Simulation summary

IrRuZnGa in F-43m (-1% biaxial strain in the (110) plane) was studied in OFR2, where its density of states within about 0.2 eV of the Fermi level equals 0.922 states/eV per atom and its mean Fermi velocity equals 4.362 10⁵ m/s.

Within BEEF-vdW, rhombohedral CoNi<sub>3</sub>Si<sub>4</sub> in R3 (+3% biaxial strain in (11-20), no Poisson relaxation) is found to have a density of states within about 0.2 eV of the Fermi level of 0.348 states/eV per atom.

Within LDA, cubic NiFe in Pm-3m is found to have a density of states within about 0.2 eV of the Fermi level of 1.734 states/eV per atom, a mean Fermi velocity of 2.369 10⁵ m/s, a spin polarisation near the Fermi level of -79.97 % and a largest spin moment on one atom of 2.648 μB. When Fe0.5Ni0.5 (alloy, Fm-3m) is measured, the ordered moment is 2.6 μB (for Fe, neutron diffraction and magnetometry).

rhombohedral Co<sub>4</sub>PtRh<sub>3</sub> in R3m (10 GPa) was studied in BEEF-vdW, where its density of states within about 0.2 eV of the Fermi level equals 1.233 states/eV per atom, its spin polarisation near the Fermi level equals -21.99 % and its largest spin moment on one atom equals 1.793 μB.

orthorhombic La<sub>6</sub>GaPb<sub>2</sub> in Amm2 was studied in LAK, where its density of states within about 0.2 eV of the Fermi level equals 0.941 states/eV per atom.

rhombohedral Cu<sub>6</sub>Sn in R-3m was studied in HSE06, where its density of states within about 0.2 eV of the Fermi level equals 0.223 states/eV per atom.

Within LDA, BaPbNCl in Pmm2 is found to have a density of states within about 0.2 eV of the Fermi level of 0.287 states/eV per atom and a mean Fermi velocity of 3.894 10⁵ m/s.

Within MS-B86bl, tetragonal Pd<sub>6</sub>NiBi in P4/mmm (-2% uniaxial strain parallel to [001]) is found to have a density of states within about 0.2 eV of the Fermi level of 0.987 states/eV per atom, a spin polarisation near the Fermi level of -38.58 % and a largest spin moment on one atom of 1.143 μB.

MgCd3Se4 in C2/m was studied in WC, where its density of states within about 0.2 eV of the Fermi level equals 0.119 states/eV per atom.

orthorhombic TiVCr<sub>2</sub>N<sub>4</sub> in Pmm2 (3 GPa) was studied in PBEsol (remark: doubtful), where its density of states within about 0.2 eV of the Fermi level equals 0.450 states/eV per atom, its spin polarisation near the Fermi level equals -43.01 % and its largest spin moment on one atom equals 2.141 μB.

Within HSE06, monoclinic Mg<sub>2</sub>InAl<sub>2</sub> in P2/m (remark: doubtful) is found to have a density of states within about 0.2 eV of the Fermi level of 0.345 states/eV per atom.

Within PBEsol, NbAg4 in R-3m is found to have a density of states within about 0.2 eV of the Fermi level of 0.511 states/eV per atom.

Zr2V3Cr in R-3m was studied in OFR2, where its density of states within about 0.2 eV of the Fermi level equals 1.359 states/eV per atom.

Within rev-vdW-DF2, trigonal Si<sub>2</sub>Te<sub>3</sub> in P-31m is found to have a density of states within about 0.2 eV of the Fermi level of 0.356 states/eV per atom.

rhombohedral TaNi<sub>4</sub> in R-3m was studied in WC, where its density of states within about 0.2 eV of the Fermi level equals 1.559 states/eV per atom, its spin polarisation near the Fermi level equals -50.61 % and its largest spin moment on one atom equals 0.613 μB.

Within HSE12s, MnGe in P213 (+1.5% uniaxial strain along [001]) is found to have a density of states within about 0.2 eV of the Fermi level of 0.487 states/eV per atom, a spin polarisation near the Fermi level of -39.85 % and a largest spin moment on one atom of 3.618 μB. When unstrained MnGe (B20 cubic, P213) is measured, the ordered moment is 1.83 μB (for Mn, 10 K, neutron powder diffraction).